Calculated properties

Q: What does DFT-r2SCAN give for AuAsS4 in P-1 (remark: doubtful: it includes the strain energy of another functional's geometry)?
A: The enthalpy of formation is -0.05 eV/atom.

Task: estimate the r²SCAN+SOC result for Sn substituting for Ti (site 1 of 4) in Ti4V3C3N4 in R3m (8.33% Sn) (remark: doubtful: the cells may differ in a second way, such as a distortion that only some of them made, so their differences needn't come from the stated change).
Answer: DOS near EF (about ±0.4 eV) 0.440 states/eV per atom

Q: What does DFT-HSE06 give for a (010) slab of RuSnSe (about 9 Å thick (on the ordered crystal's own axes))?
A: The calculated bandgap is 0.00 eV.

Task: estimate the DFT-r2SCAN result for Pd5HgSe in P4/mmm.
Answer: cell parameter a 4.047 Å, lattice constant c 7.124 Å, ρ_calc 11.55 g/cm^3, average distance from each atom to its closest neighbor 2.625 Å and mean bond length at the Hg site for 12-fold coordination 2.870 Å
In experiments on it, a = 4.013, c = 7.039 Å (powder XRD).

Task: estimate the DFT-HSE06 result for K5LiSb2(10-10) in R-3m (8.6 Å film) (remark: doubtful: it includes the strain energy of another functional's geometry).
Answer: specific surface energy 0.34 J/m^2

Q: What does HISS give for NbCrS5 in P21/m?
A: The calculated bandgap is 0.00 eV.

Q: What does DFT-r2SCAN give for a Li_Co[0] center in Na2LiCoH6 in P-3m1 (60-atom cell, from the pure elements)?
A: The E_f is 5.19 eV.

Task: estimate the r²SCAN-L result for a P_C center (site 1 of 8) in Zr3NbSi4C8 in Pm (1 in 16) (remark: doubtful: it includes the strain energy of another functional's geometry).
Answer: substitution energy 1.10 eV

Q: What does DFT-r2SCAN give for an O_Cl center (site 1 of 2) in Bi2STeCl2 in P3m1 (1 in 8) (remark: doubtful: it includes the strain energy of another functional's geometry)?
A: The substitution energy is 1.02 eV.

Task: estimate the DFT-PBEsol result for chromium tetraphosphide (CrP4) in C2/c.
Answer: DOS near EF (about ±0.4 eV) 0.264 states/eV per atom

Q: What does DFT-PBEsol give for a Hf_Co center in Co2ZrSi2 in I4/mmm (1 in 10)?
A: The DOS near EF (about ±0.4 eV) is 0.566 states/eV per atom.

Q: What does M08-SO give for a Te_Se center (site 2 of 2) in Hg4SSe3 in Pmn21 (1 in 12) (remark: doubtful: the k-mesh, or the interpolation on it, may be too coarse)?
A: The calculated maximum bandgap in the neighbourhood of the Fermi energy is 2.076 eV and the calculated highest occupied to lowest unoccupied eigenvalue gap is 2.076 eV.

Q: What does r²SCAN+rVV10 give for the (001) surface of SrCoGe2O6 in C2/c (10.5 Å film) (remark: doubtful: the result may have an error that comes from the set-up or the analysis)?
A: The largest on-site spin moment is 2.639 μ_B.

Q: What does DFT-r2SCAN give for a Fe_Mg center in lithium niobate-type magnesium titanate (1 in 8)?
A: The substitution energy is 3.55 eV.

Task: estimate the DFT-HSE06 result for HfRuNiSi2(100) in I-4m2 (7.6 Å film).
Answer: DOS near EF (about ±0.2 eV) 0.377 states/eV per atom

Q: What does DFT-PBEsol give for MgPt2Zn2Ga2(11-20) in R-3m (10.8 Å film)?
A: The vacuum work function is 4.58 eV.